Calculated properties

With HSE06 hybrid DFT, we obtain for a two-dimensional structure of shcherbinaite (divanadium pentoxide) (2-layer-thick film) a computed direct gap Eg,dir of 3.672 eV. In experiments on bulk V2O5 (Pmmn), the smallest direct gap is 2.3 eV (powder, diffuse reflectance). With HSE06@PBE, we obtain for the (010) facet of Zn3S2Se (Imm2) (5.8 Å thick layer) a computed direct gap Eg,dir of 3.112 eV. Calculations on the (001) surface of CaI2 (Pnnm) (6.8 Å film) with HSE06@PBE yield a computed direct gap Eg,dir of 4.510 eV. Calculations on a two-dimensional structure of Mo2Te3S (Cm) (2-layer-thick film) with HSE06@PBE yield a computed direct gap Eg,dir of 1.184 eV. Calculations on the (11-20) facet of w-boron nitride (P6_3mc) (7.7 Å thick layer) with HSE06@PBE yield a computed direct gap Eg,dir of 5.728 eV. As measured, BN (hexagonal (h-BN), P63/mmc) has a smallest direct gap of 6.45 eV (film, doped, 300 K, photocurrent excitation spectroscopy). Calculations on the (11-20) facet of hexagonal zinc telluride (P6_3mc) (8.7 Å thick layer) with HSEsol yield a computed direct gap Eg,dir of 2.792 eV. Measurements on ZnTe (P63mc) find an optical gap of 3.13 eV (nanostructure, 1.5 nm, (11-20) face, UV-Vis absorption). With HSE03, we obtain for Cu2GaAlO4 (P-3m1) a computed direct gap Eg,dir of 3.687 eV. Calculations on YBiTe3 (R3m) with HSE06@PBE yield a computed direct gap Eg,dir of 1.225 eV. With PBE0@PBE, we obtain for GeSiO4 (P2_1) a computed direct gap Eg,dir of 6.885 eV. Calculations on YSc2AlN4 (Cm) with revPBE yield a computed direct gap Eg,dir of 1.340 eV. Calculations on the (001) facet of pyrite-type palladium diselenide (6.3 Å thick layer) with r2SCAN meta-GGA (remark: doubtful: the gap is so narrow that the bands may be crossed or inverted) yield a computed direct gap Eg,dir of 0.747 eV. Calculations on the (010) facet of MgCdZn2O4 (Amm2) (7.9 Å thick layer) with WC (remark: doubtful: the gap is so narrow that the bands may be crossed or inverted) yield a computed direct gap Eg,dir of 0.041 eV. With HSE06 hybrid DFT, we obtain for the (11-20) surface of Al2PAs (R3m) (6.0 Å film) a computed direct gap Eg,dir of 0.980 eV. With r2SCAN+D4, we obtain for the (11-20) facet of B4 magnesium monoxide (9.9 Å thick layer) a computed direct gap Eg,dir of 3.794 eV. As measured, bulk MgO (rock salt, Fm-3m) has a band gap of 7.7 eV. With DFT-LDA, we obtain for Th2S3-type dititanium trioxide (Pnma) (remark: doubtful: the gap is so narrow that the bands may be crossed or inverted) a computed direct gap Eg,dir of 0.179 eV. With HSE06@PBE, we obtain for SnSSe (P6_3mc) a computed direct gap Eg,dir of 1.764 eV.